DFT results

Crystal  Space group  Case  Theory  Calculated min. direct gap [eV]  experiment
CsTl₂NbTe₄  I4̄2m, #121  -  DFT-HSE06  2.326  -
Li2TeS3  P21/c  -  SG4  0.703  optical gap = 1.95 eV (at an unstated temperature, from the optical absorption spectrum)
AlBN₂  R3m, #160  -  sX-LDA  5.103  -
RbCl₂  I4/mmm, #139  (100)-oriented surface, 9.0 Å thick film  HISS  4.219  -
Ba₄SnF₁₀  I4/m, #87  -  DFT-HSE06  6.178  -
SrCaZnP₂  Cmc2₁, #36  (100)-oriented surface, 8.2 Å thick film  DFT (LDA)  0.727  -
TlCdSbCl₆  P312, #149  -  DFT-HSE06  3.980  -
cesium tetrafluoroarsenite  C2, #5  (100)-oriented surface, 15.2 Å thick film  HSEsol+SOC  6.298  -